First-principles data

Pd₂NiSn intermetallic in P4/nmm; HSE12; volume 14.7 Å3/atom
rubidium palladium platinum oxide (Rb₂PdPtO₄) in Amm2, +2.4% (100) biaxial strain; r2SCAN; volume 22.4 Å3/atom
Ti₂FeGa intermetallic in F4̄3m, lattice parameters set to Mn₂FeGa values; PBEsol; mean nearest-neighbour distance 2.456 angstrom; average Ti-site bond length (8 nearest neighbors) 2.456 angstrom
AgCu₂Sn₄ intermetallic in C2/m; PBEsol; heat of formation -0.01 eV per atom
Ca₂In intermetallic in P6̄2m; r2SCAN; volume 33.0 Å3/atom [experiment: Ca2In (Pnma): volume 32.53 Å³/atom (diffraction)]
Cu₂ZnGeS₃Te in P1, at 6 GPa; PBEsol; volume 18.8 Å3/atom
zirconium molybdenum vanadium nitride (ZrMo₃V₂N₆) in P3m1; HSE06; computed band-gap energy 0.00 eV
Sb2AlP2As in I4/mmm; r2SCAN; volume 20.8 Å3/atom
HoSe in I4/mmm, +2% uniaxial strain along [100]; LDA; electronic density of states near the Fermi level (within about 0.4 eV) 4.828 states/eV per atom; largest local spin magnetic moment μ_spin 3.400 μB
CO2-III in Cmce; r2SCAN+rVV10; directionally averaged hole effective mass (harmonic mean) 3.178 m0
lead zinc tin sulfide (PbZnSnS₃) in P3m1; PET-OMAD-S (machine-learned potential) (remark: without LO-TO splitting); highest-frequency Γ mode without LO–TO splitting 252 cm^-1
platinum copper silicide (Pt₂CuSi) in Fmmm; v2-sregTM; electronic density of states near the Fermi level (within about 0.2 eV) 0.277 states/eV per atom
TiIrCoRu intermetallic in F4̄3m; LDA; magnetization M 0.46 μB per atom
Ti₂WSn intermetallic in Cmcm; MACE-MPA-0 (machine-learned potential); K_0 167 GPa
Co6TiSi4 in P-6m2; PBEsol; volume 11.4 Å3/atom
Cd₆OTe₅ in P3m1; r2SCAN50; computed band-gap energy 3.04 eV
scandium titanium vanadium oxide (ScTi₂VO₆) in R3, 100% unlike-species pairs, R3 ordering; HSE06 (remark: doubtful: the run may have ended in a false, metastable or unconverged electronic or spin state); largest local spin magnetic moment μ_spin 2.448 μB
Ti₂FeIrCo₂Al₂ in P4̄m2; r2SCAN (remark: doubtful); S-wave velocity of the polycrystalline material 3.762 km/s; θ_D from the mean sound velocity 530.3 K
scandium thallium selenide (ScTlSe₂) in R3̄m; PBEsol; K_0 50 GPa
KNaLiNiO2 in I-4m2; r2SCAN; heat of formation -1.22 eV per atom
GeSe in I4/mmm; TASK; onset of the high-absorption region (α ≥ 10/μm) 0.749 eV; R(589 nm) 63.03 %; 589 nm extinction coefficient 4.032; n(193 nm) 0.518; 193 nm extinction coefficient 1.852 [experiment: GeSe (Pnma): refractive index 4.25 (at 589 nm)]
Y5NiTe4 in I4/m; PBEsol; volume 27.0 Å3/atom
LaYMgAl intermetallic in P4mm, lattice parameters set to LaYAgAl values; HSE06; electronic density of states near the Fermi level (within about 0.2 eV) 0.520 states/eV per atom
ordered InAs₀.₂₅Sb₀.₇₅ in I4̄2m; SOGGA; K_0 47 GPa
MnSO4 in Cmcm, -2.4% biaxial strain in the (001) plane; SCAN; largest local spin magnetic moment μ_spin 4.598 μB [experiment: unstrained MnSO4 (orthorhombic, Cmcm): ordered moment 4.8 μB (for Mn, 4.2 K)]
silver manganese telluride (AgMnTe₂) in R3m; PBEsol (remark: not the ground state; doubtful); degree of spin polarisation around E_F 35.93 %; magnetocrystalline anisotropy per atom (positive favours an easy axis over an easy plane) 0.093 meV/atom; magnetocrystalline anisotropy constant K (K > 0 for an easy axis) 0.586 MJ/m³
cesium sodium phosphide (CsNa₂P) in R3̄m; PET-OMat-S (machine-learned potential); lowest zone-center optical phonon frequency (negative if imaginary) 31.81 cm^-1
coesite (SiO2) in C2/c; HSE06; computed minimum direct energy gap 7.842 eV [experiment: SiO2 (P42/mnm): optical gap 8.75 eV (single crystal, 290 K, optical absorption threshold)]
pyrochlore Bi2Sn2O7 in Fd-3m, +1% biaxial strain in the (110) plane; r2SCAN; energy difference ΔE with respect to the unstrained lattice 2.207 meV/atom; half-trace of the in-plane stress tensor (compression negative) 2.887 GPa
C34H16 in P21/c; rVV10; directionally averaged hole effective mass (harmonic mean) 2.541 m0
potassium tantalum bromide (K₂TaBr₆) in Fm3̄m, +0.75% (001) biaxial strain; PET-MAD-S 1.6 (machine-learned potential); energy difference ΔE with respect to the unstrained lattice 0.173 meV/atom; half-trace of the in-plane stress tensor (compression negative) 0.123 GPa
ordered As₂S₁.₅Te₁.₅, 2D slab, under an in-plane biaxial strain of +3%; HSE06@PBE (remark: doubtful); ionisation energy 6.30 eV